Crystal & Space group & Method & Remark & Result & observed \\
\hline
PbGe$_3$ (lead germanide) & P$\bar{4}$m2 & SevenNet-l3i5 (machine-learned potential) & - & Voigt–Reuss–Hill shear modulus 13.75 GPa; Hill-averaged Young's modulus 37.79 GPa; c$_{11}$ 66.18 GPa; c$_{12}$ 38.90 GPa; c$_{13}$ 41.82 GPa; c$_{33}$ 73.37 GPa & - \\
Ta5C6 & P63/mcm & PET-OMat-S (machine-learned potential) & - & Voigt–Reuss–Hill shear modulus 144.0 GPa; Hill-averaged Young's modulus 363.3 GPa; c$_{11}$ 471.3 GPa; c$_{12}$ 127.6 GPa; c$_{13}$ 166.9 GPa; c$_{33}$ 421.8 GPa & - \\
La$_2$GaAlO$_6$ (lanthanum gallium aluminum oxide) & P4/mmm & MACE-MPA-0 (machine-learned potential) & - & Voigt–Reuss–Hill shear modulus 108.5 GPa; Hill-averaged Young's modulus 274.8 GPa; c$_{11}$ 323.2 GPa; c$_{12}$ 132.8 GPa; c$_{13}$ 133.2 GPa; c$_{33}$ 321.1 GPa & - \\
rocksalt niobium(IV) carbide & - & PBE & doubtful & Voigt–Reuss–Hill shear modulus 208.0 GPa; c$_{11}$ 665.3 GPa; isotropic Poisson ratio (VRH) 0.220; polycrystalline longitudinal sound velocity 8.653 km s⁻¹; aggregate shear-wave velocity V$_S$ 5.185 km s⁻¹; θ$_D$^el 762.0 K & shear modulus = 198 GPa (room-temperature experiment of Brown et al. 1966), C11 = 620 GPa (rock salt, single crystal), Poisson's ratio = 0.21 (fcc), Debye temperature = 637 K (NaCl type, 298 K, diffraction, X-ray Debye-Waller factors) \\
intermetallic SmLa & R$\bar{3}$m & PET-OMat-S (machine-learned potential) & - & Voigt–Reuss–Hill shear modulus 13.49 GPa; Hill-averaged Young's modulus 34.68 GPa; c$_{11}$ 50.07 GPa; c$_{12}$ 18.16 GPa; c$_{13}$ 14.31 GPa; c$_{33}$ 49.37 GPa & - \\
TiMoRu2Si2 & Pmc21 & SevenNet-0 (machine-learned potential) & - & Voigt–Reuss–Hill shear modulus 31.31 GPa; Hill-averaged Young's modulus 89.22 GPa; isotropic Poisson ratio (VRH) 0.425; polycrystalline longitudinal sound velocity 5.551 km s⁻¹; aggregate shear-wave velocity V$_S$ 2.009 km s⁻¹; θ$_D$^el 279.6 K & - \\
MoCo2Al & P4/mmm & SevenNet-0 (machine-learned potential) & - & Voigt–Reuss–Hill shear modulus 40.17 GPa; Hill-averaged Young's modulus 109.9 GPa; c$_{11}$ 173.6 GPa; c$_{12}$ 94.89 GPa; c$_{13}$ 130.7 GPa; c$_{33}$ 238.0 GPa & - \\
InGa$_5$As$_6$ (indium gallium arsenide) & R3 & SevenNet-0 (machine-learned potential) & - & Voigt–Reuss–Hill shear modulus 24.39 GPa; Hill-averaged Young's modulus 63.62 GPa; c$_{11}$ 86.13 GPa; c$_{12}$ 39.73 GPa; c$_{13}$ 33.23 GPa; c$_{33}$ 103.3 GPa & - \\
La$_2$YScO$_6$ (lanthanum yttrium scandium oxide) & Pm & PBE & - & Voigt–Reuss–Hill shear modulus 28.30 GPa; Hill-averaged Young's modulus 72.96 GPa & - \\
GaAlNP & R3m & PET-OMat-S (machine-learned potential) & - & Voigt–Reuss–Hill shear modulus 60.63 GPa; Hill-averaged Young's modulus 153.0 GPa; c$_{11}$ 192.4 GPa; c$_{12}$ 53.74 GPa; c$_{13}$ 58.97 GPa; c$_{33}$ 241.5 GPa & - \\
Ba$_2$Ag$_2$PAs & P$\bar{6}$m2 & PBE+D3 & - & Voigt–Reuss–Hill shear modulus 30.94 GPa; Hill-averaged Young's modulus 76.07 GPa; c$_{11}$ 104.0 GPa; c$_{12}$ 31.56 GPa; c$_{13}$ 23.83 GPa; c$_{33}$ 66.83 GPa & - \\
Al$_4$PAsSb$_2$ & P3m1 & PET-MAD-S 1.6 (machine-learned potential) & - & Voigt–Reuss–Hill shear modulus 33.52 GPa; Hill-averaged Young's modulus 84.98 GPa; c$_{11}$ 106.1 GPa; c$_{12}$ 41.19 GPa; c$_{13}$ 30.49 GPa; c$_{33}$ 132.4 GPa & - \\
BiSbO$_2$S$_2$ & Cmmm & MACE-MPA-0 (machine-learned potential) & - & Voigt–Reuss–Hill shear modulus 30.26 GPa; Hill-averaged Young's modulus 79.55 GPa & - \\
Cs$_2$Te (dicesium telluride) & P6$_3$/mmc & PBE+D3 & - & Voigt–Reuss–Hill shear modulus 5.89 GPa; Hill-averaged Young's modulus 15.33 GPa; c$_{11}$ 24.35 GPa; c$_{12}$ 16.53 GPa; c$_{13}$ 5.07 GPa & - \\
TiNbS4 & P21/c & PET-OMat-S (machine-learned potential) & - & Voigt–Reuss–Hill shear modulus 48.00 GPa; Hill-averaged Young's modulus 116.6 GPa; energy per atom referenced to the R$\bar{3}$m structure -261.1 meV/atom; isotropic Poisson ratio (VRH) 0.214; polycrystalline longitudinal sound velocity 5.904 km s⁻¹; aggregate shear-wave velocity V$_S$ 3.561 km s⁻¹ & - \\
1T-stannic selenide & P$\bar{3}$m1 & LDA & - & Voigt–Reuss–Hill shear modulus 20.69 GPa; Hill-averaged Young's modulus 52.47 GPa; c$_{11}$ 114.3 GPa; c$_{12}$ 32.42 GPa; c$_{13}$ 22.52 GPa & - \\